At the rVV10 level, ordered PtS0.75Se1.25 [Cm, No. 8] shows a ΔHf of -0.39 eV per atom.
At the DFT (PBEsol) level, the (001) facet of CaMg4Pd2 [P42/mnm, No. 136] (8.8 Å film) shows a vacuum work function of 3.71 eV.
According to r2SCAN-L, the (110) facet of RuNi4Ga5 [P4/mmm, No. 123] (4.2 Å film) has a vacuum work function of 4.73 eV.
At the r2SCAN+rVV10 level, the (11-20) facet of NaCrSe2 [R3m, No. 160] (7.4 Å film) shows an ionization potential of 4.65 eV.
At the r2SCAN-L level, Li replacing Zn (Li_Zn) (site 3 of 3) in Sc4AuZn3 [P4/mmm, No. 123] (1 in 12) shows an electronic DOS in a window of about ±0.4 eV centered on the Fermi energy of 0.785 states/eV per atom.
According to WC, ordered Ge0.5Sn0.25Si0.25O2 [Imm2, No. 44] has a cell volume per atom of 9.9 A^3/atom.
According to HSE06 hybrid DFT, the (100) facet of CaAg2GeSi [I4mm, No. 107] (6.4 Å film) has an electronic DOS in a window of about ±0.2 eV centered on the Fermi energy of 0.260 states/eV per atom.
At the r2SCAN meta-GGA level, the (101) facet of Fe5Ir [P4/mmm, No. 123] (10.7 Å film) shows a surface energy of 2.62 J/m2.
According to DFT (PBEsol), FePb [P6/mmm] has a density of 11.41 g/cm3, a mean nearest-neighbor separation of 2.716 Å, an a-axis lattice constant of 5.379 Å, a lattice constant c of 4.583 Å and a mean bond length at the Pb site for 6-fold coordination of 2.742 Å.
At the SevenNet-l3i5+D3(BJ) (machine-learned potential) level, the (10-10) facet of ordered Ba0.5Ca0.5F [R-3m, No. 166] (11.3 Å film) shows a surface energy of 0.42 J/m2.
According to PET-MAD-S 1.6 (machine-learned potential), Y5AgSe3S [Cm] has a ΔHf of -1.71 eV per atom.
According to HSE06 hybrid DFT, the (001) facet of michenerite (PdBiTe) (6.6 Å film) (remark: doubtful: this k-mesh is coarse for a metal) has a CBM depth below vacuum of 4.20 eV.
According to r2SCAN+rVV10, the (11-20) facet of CuCoS2 [R-3m, No. 166] (14.9 Å film) has a CBM depth below vacuum of 5.29 eV.
According to DFT (PBEsol), CuSbAs2 [I-42d, No. 122] has an electronic DOS in a window of about ±0.4 eV centered on the Fermi energy of 0.256 states/eV per atom.
According to MACE-MPA-0 (machine-learned potential), In2Ga4PSb5 [P3m1, No. 156] has an arithmetic mean of the Voigt and Reuss shear moduli of 23.22 GPa, an isotropic Young's modulus in the Voigt–Reuss–Hill (VRH) scheme of 60.00 GPa, a second-order elastic constant C11 of 79.26 GPa, a second-order elastic constant C12 of 36.63 GPa, a second-order elastic constant C13 of 26.08 GPa and a second-order elastic constant C33 of 96.06 GPa.
According to r2SCAN+rVV10, F replacing O (F_O) (next to 1 Cr) in CrIn2SbO8 [Cmmm, No. 65] (1 in 16) has a net spin magnetisation per cell of 3 μ_B and a maximum site-projected spin moment of 1.652 μ_B.
At the SCAN level, HBiSe2O6 [Cc, No. 9] shows a theoretical band-gap energy of 4.07 eV.
At the r2SCAN meta-GGA level, CrW5Pt2 [P-4m2, No. 115] (remark: doubtful: it includes the strain energy of another functional's geometry) shows a ΔHf of 0.06 eV per atom.
According to HSE06 hybrid DFT, NiAu6Cu5 [Immm] has an electronic DOS in a window of about ±0.4 eV centered on the Fermi energy of 0.268 states/eV per atom.
At the rSCAN level, a sheet of YHBrI [R3m] (3 layers) (remark: doubtful) shows a CBM depth below vacuum of 3.24 eV.
According to HSE06 hybrid DFT, the (100) facet of Pb4SnS5 [C2/m, No. 12] (12.0 Å film) has a theoretical band-gap energy of 1.48 eV. Experiment gives bulk Pb0.8Sn0.2S (alloy, Pnma) a band gap of 1.22 eV (295 K, diffuse reflectance).
According to r2SCAN meta-GGA, ordered Hf0.5Ti0.5Se1.5Te0.5 [P21/m, No. 11] has an electronic DOS in a window of about ±0.4 eV centered on the Fermi energy of 0.319 states/eV per atom.
At the DFT (PBEsol) level, Cd replacing Sb (Cd_Sb) in a sheet of Cu2Sb2S5 (1 in 8) shows a substitution energy E_sub of 0.48 eV.
According to BEEF-vdW, the (100) surface of Pt5Al [C2/m] (22.9 Å film) (remark: doubtful: it includes the strain energy of another functional's geometry) has a surface energy of 1.57 J/m2.
At the HSE06 hybrid DFT level, Ga replacing Si (Ga_Si) (site 2 of 4) in Pd3NiSi4 [Pm, No. 6] (1 in 16) shows a substitution energy E_sub of -0.36 eV.
According to WC, neutral interstitial H (H_i) in Ti2RuZn [P4/mmm, No. 123] (32-atom cell) has an electronic DOS in a window of about ±0.4 eV centered on the Fermi energy of 0.580 states/eV per atom.
At the r2SCAN meta-GGA level, ordered Ga0.375Al0.625P0.125As0.875 [Pm, No. 6] shows an a-axis lattice constant of 9.780 Å, a b of 3.996 Å and a lattice constant c of 9.783 Å.
According to DFT (PBEsol), Sr6Pt2Au [P-31m, No. 162] has a second-order elastic constant C33 of 41.48 GPa, a second-order elastic constant C44 of 14.06 GPa, a Hill-averaged Poisson ratio of 0.317, a polycrystalline longitudinal sound velocity of 2.839 km/s, a speed of sound (shear waves, polycrystal) of 1.469 km/s and an elastic Debye temperature θD of 146.6 K.
According to SevenNet-0+D3(BJ) (machine-learned potential), In7GaSe5S3 [Pm] has a bulk modulus K of 32 GPa.
At the PET-OMAD-S (machine-learned potential) level, MgYAl [P63/mmc, No. 194] shows a cell volume per atom of 22.3 A^3/atom.
According to r2SCAN+D3(BJ), Ga3InSe2S2 [Cm] has a reciprocal of the direction-averaged inverse hole effective mass of 0.345 m_e.
According to PET-OMat-S (machine-learned potential), Nb2MnIr3 [P2/m, No. 10] has a cell volume per atom of 15.1 A^3/atom.